DFT results

Compound	Symmetry	experimental value	Functional	Average volume per atom [Å³/atom]
CuKSe	I4/m, #87	CuKSe (P63/mmc): volume 24.06 Å³/atom (diffraction)	r²SCAN	25.0